Calculated properties

MnFeNi (space group P3m1) | DFT (LDA) | atomic volume: 10 Å^3/atom
B-Ta2O5 (space group C2/c), +2.25% biaxial strain in the (010) plane | DFT-r2SCAN | computed E$_{g}$^dir: 3.562 eV [observed: unstrained Ta2O5 (Amm2): band gap 4.0 eV (powder, diffuse reflectance)]
lutetium fluoride (space group P$\bar{3}$m1) | DFT-PBEsol (remark: without LO-TO splitting) | highest optical phonon frequency at Γ: 443 1/cm [observed: LuF3 (Pnma): highest zone-centre phonon 528 cm⁻¹ (295 K, polarized Raman)]
ordered Hf$_{0.25}$Ti$_{0.75}$Si (space group Pmn2$_{1}$), 20% unlike-species pairs, Pmn21 ordering | DFT-PBEsol | density of states N(E) averaged over approximately E$_{F}$ ± 0.4 eV: 0.388 states/eV per atom
zirconium silicate (space group P2/c) | DFT-PBE | lowest optical phonon frequency at Γ (imaginary shown as negative): -103.2 1/cm
WSe3 (space group Imma) | DFT-r2SCAN | computed band gap E$_{g}$: 0.0 eV
Cs$_{4}$ZnPAs (space group R3m) | MACE-MPA-0 (machine-learned potential) | formation energy per atom: -0.4 eV per atom
Al5P3As2 (space group R3m) | DFT (LDA) | atomic volume: 21 Å^3/atom
TaMo$_{5}$ (space group P2/m) | DFT-PBE | computed band gap E$_{g}$: 0.0 eV
Ta5Nb2Ru7 (space group P4/mmm), +4.5% biaxial strain in the (001) plane | MACE-MPA-0 (machine-learned potential) | atomic volume: 16 Å^3/atom
β-Sn3N4 (space group P63/m), +1.5% uniaxial strain along [0001], other dimensions held | DFT-PBE | strain energy: 2.894 meV per atom | uniaxial stress (+ tensile, − compressive): 3.491 GPa
Ni2AsBr (space group #187), pressure: 10 GPa | WC | density of states N(E) averaged over approximately E$_{F}$ ± 0.2 eV: 0.540 states/eV per atom | mean magnitude of the group velocity on the Fermi surface: 4.248 10⁵ m/s
IrNiGe2 (space group Pmn21), -2% biaxial strain in the (001) plane | DFT-PBEsol | density of states N(E) averaged over approximately E$_{F}$ ± 0.2 eV: 0.185 states/eV per atom | strain energy: 10.57 meV per atom | average of the two in-plane principal stresses (tension taken as positive): -5.865 GPa
ordered Mo$_{0.5}$W$_{0.5}$S$_{2}$, free-standing 2D crystal, uniaxial ΔL/L$_{0}$ = +4.5% along the in-plane direction orthogonal to a shortest lattice vector | HSEsol | conduction band minimum below the vacuum level: 4.3 eV
AuInSTe (space group R3m), P = 1.5 GPa | DFT-PBE | volume change: -4.320 %
KLaZr$_{2}$O$_{6}$ (space group Pmm2) | DFT-r2SCAN (remark: doubtful: it includes the strain energy of another functional's geometry) | formation energy per atom: -3.5 eV per atom
YbMn$_{2}$Sb$_{2}$ (space group P$\bar{3}$m1), -3% biaxial strain parallel to (0001) | SevenNet-l3i5 (machine-learned potential) | strain energy: 5.052 meV per atom | average of the two in-plane principal stresses (tension taken as positive): -1.000 GPa
PbRe$_{2}$O$_{6}$ (space group R$\bar{3}$m) | DFT-r2SCAN | density of states N(E) averaged over approximately E$_{F}$ ± 0.4 eV: 0.382 states/eV per atom
ZnTi$_{2}$P$_{2}$Cl$_{2}$ (space group Cm) | DFT-PBEsol | formation energy per atom: -0.9 eV per atom
CdZnSSe (space group P3m1) | DFT (LDA) | computed band gap E$_{g}$: 1.1 eV [observed: Cd0.5Zn0.5S0.5Se0.5 (wurtzite, P63mc): band gap 2.43 eV (film, 300 K, optical transmission)]
TiBiAl2O6 (space group R3) | DFT-PBE | calculated density: 6.351 g/cm³ | average nearest-neighbor distance ⟨d$_{NN}$⟩: 1.962 Å | a: 5.231 Å | lattice parameter c: 13.46 Å | mean first-shell distance at the Al site: 1.937 Å
LiCo$_{2}$ (space group P6$_{3}$/mmc), FM | DFT-r2SCAN | computed band gap E$_{g}$: 0.0 eV
ordered In$_{0.5}$Al$_{1.5}$O$_{3}$ (space group R3) | DFT-PBEsol | bulk modulus K: 214 GPa
InCu$_{7}$O$_{4}$ (space group C2/m), [001] axis strained uniaxially by -0.5% | DFT (LDA) | hole conductivity effective mass (directional harmonic mean): 1.432 m0
CsCeO$_{2}$ (space group P4/mmm), [001] axis strained uniaxially by +1% | DFT-PBE (remark: doubtful) | density of states N(E) averaged over approximately E$_{F}$ ± 0.2 eV: 0.870 states/eV per atom | spin polarization near the Fermi level: 82.29 %
CsNiCrF$_{6}$ (space group Imma) | PBE+U | a: 7.376 Å | b: 7.418 Å | lattice parameter c: 10.49 Å
2H-silicon carbide, [1$\bar{1}$00] axis strained uniaxially by -1.2% | DFT-PBEsol | a: 3.052 Å | lattice parameter c: 5.055 Å | calculated density: 3.242 g/cm³ | average nearest-neighbor distance ⟨d$_{NN}$⟩: 1.873 Å | smallest first-neighbour distance of carbon: 1.873 Å | longest center-to-vertex distance in the C coordination polyhedron: 1.897 Å [observed: unstrained SiC (2H wurtzite, P63mc): density 3.2 g/cm³ (single crystal, X-ray density, X-ray diffraction); unstrained SiC (α, wurtzite, P63mc): a = 3.081, c = 5.039 Å]
cubic lanthanum aluminate (space group Pm$\bar{3}$m) | MACE-MPA-0 (machine-learned potential) | atomic volume: 11 Å^3/atom [observed: volume 11.08 Å³/atom (diffraction)]
HfW (space group Cmmm) | PET-OMat-S (machine-learned potential) | Hill shear modulus: 43.61 GPa | polycrystalline Young's modulus (Hill): 120.5 GPa | VRH Poisson's ratio: 0.381 | longitudinal wave speed c$_{L}$ in a polycrystal: 3.730 km s⁻¹ | transverse sound velocity v$_{t}$ of the polycrystalline aggregate: 1.634 km s⁻¹ | Θ$_{D}$ (elastic): 208.0 K
SnGe$_{2}$Si$_{3}$N$_{8}$ (space group Pm), P = 10 GPa | DFT (LDA) | electron band mass: 0.46 m0
ScSbSeTe$_{2}$, free-standing 2D crystal, uniaxially strained by -1% along a shortest lattice vector | DFT-PBE (remark: doubtful: the k-points may have missed a band edge, or a crossing of bands) | valence band maximum below the vacuum level: 5.8 eV
nitratine (NaNO3) (space group R-3c) | DFT-PBEsol | electron band mass: 2.46 m0